Computed values

r2SCAN+D3(BJ) predicts that cubic MgS2 (Pa-3, #205) (+2% biaxial strain in the (001) plane) has a calculated direct band gap of 2.931 eV.
PBEsol predicts that monoclinic Ca2CN2I2 (C2/m, #12) has a calculated direct band gap of 3.791 eV.
TASK gives CuAu-type InGaP2 a calculated direct band gap of 2.055 eV. Experiment gives Ga0.5In0.5P (alloy, F-43m) a band gap of 1.98 eV.
HSE06 gives monoclinic CdMg3S2Te2 (Pm, #6) (+0.75% biaxial strain in the (001) plane) a calculated direct band gap of 1.889 eV.
DD-r2SCANH gives rhombohedral HfSn2S6 (R-3, #148) (at 1 GPa) a calculated direct band gap of 2.111 eV.
r2SCAN-L predicts that rhombohedral CdZnIn4O8 (R3m, #160) (+0.8% biaxial strain in the (0001) plane) has a calculated direct band gap of 0.686 eV.
HSE06 gives rhombohedral CoIr3Sb4Te4 (R3, #146) (+2.4% biaxial strain in the (0001) plane) a calculated direct band gap of 1.376 eV, a strain-induced change in total energy of 18.92 meV atom⁻¹ and an average of the two in-plane principal stresses (tension taken as positive) of 5.593 GPa.
RS-DDH predicts that monoclinic Hf2TiS5Se (Cm, #8) (+1.5% uniaxial strain along [100]) has a calculated direct band gap of 1.118 eV.
r²SCAN predicts that Ag2CdGeS2Se2 (Fmm2) has a calculated direct band gap of 0.536 eV.
LDA predicts that rhombohedral SrHfO3 (R-3c, #167) has a calculated direct band gap of 4.102 eV. As measured, SrHfO3 (Pnma) has a band gap of 6.1 eV (film, spectroscopic ellipsometry).
LDA gives tetragonal In2GaAl2As5 (I-4m2, #119) a calculated direct band gap of 0.514 eV.
HSE03 predicts that cubic Sr2AlAsO6 (Fm-3m, #225) (+2% uniaxial strain along [111]) has a calculated direct band gap of 2.786 eV.